* Rb2SnCl6 (Fm-3m), at 1 GPa: GGA-PBEsol calculated energy gap 2.31 eV; vs lab value: Rb2SnCl6 (Fm-3m) at ambient pressure: optical gap = 4.42 eV (powder, diffuse reflectance)
* BaAl₂ZrO₆ (#121): revTPSS m_h* (harmonic average over directions) 0.953 m_0
* Ba₆In₅N (#167), -3.6% equibiaxial strain in (11-20), other strain components zero: PET-OMat-S (machine-learned potential) E_strained − E_unstrained 19.40 meV per atom, mean in-plane stress σ_∥ (positive = tensile) -2.547 GPa
* In₂AlAs₃ (#9), (010) plane strained biaxially by +1%: GGA-PBEsol volume 26.6 Å^3/atom
* Ge₃Hf₃N₈ (#174): r²SCAN volume 14.6 Å^3/atom
* In₂NAs (#160): GGA-PBE lattice parameter along the a axis 3.938 Å, cell parameter along the c axis 39.75 Å, ρ_calc 5.945 g/cm³, average distance from each atom to its closest neighbor 2.348 Å, shortest As–neighbor distance in the first coordination shell 2.569 Å, largest As–ligand distance in the first coordination shell 2.696 Å
* 2H-WSe2 (P63/mmc), +4.5% biaxial strain in the (0001) plane, other dimensions held: GGA-PBE calculated minimum vertical band gap 1.107 eV; vs lab value: unstrained WSe2 (P63/mmc): smallest direct gap = 1.62 eV (spectroscopic ellipsometry)
* Sn5Si7 (Cm), +2% biaxial strain in the (001) plane, other dimensions held: r²SCAN (remark: doubtful: the gap is so narrow that the bands may be crossed or inverted) calculated minimum vertical band gap 0.025 eV
* Nb₂MoRu₉ (#123), (110) plane strained biaxially by -4.5%: GGA-PBE volume 13.8 Å^3/atom
* TiMo3N4 (P-6m2), +0.8% uniaxial strain along [11-20]: GGA-PBEsol volume 9.8 Å^3/atom
* Sc5GaN6 (P-6m2): LDA formation energy from the elements -1.86 eV/atom
* α-MnTe (P63/mmc): r²SCAN calculated energy gap 0.83 eV; vs lab value: band gap = 1.3 eV (NiAs type, bulk crystal)
* Nb₃CrN₄ (#44), (010) plane strained biaxially by -1.5%: CHGNet 0.3.0 (machine-learned potential) E_strained − E_unstrained 7.885 meV per atom, mean in-plane stress σ_∥ (positive = tensile) -8.292 GPa
* K3SbS4 (I-43m): LAK formation energy from the elements -1.13 eV/atom
* CaSn4O8 (R-3m): GGA-PBEsol ρ_calc 5.038 g/cm³, average distance from each atom to its closest neighbor 2.163 Å, lattice parameter along the a axis 6.548 Å, cell parameter along the c axis 17.12 Å, ⟨d_NN⟩ (Sn site, 6-fold coordination) 2.194 Å
* AgAl3 (P4/mmm), -2% biaxial strain in the (001) plane: PET-OMAD-S (machine-learned potential) E_strained − E_unstrained 7.565 meV per atom, mean in-plane stress σ_∥ (positive = tensile) -3.816 GPa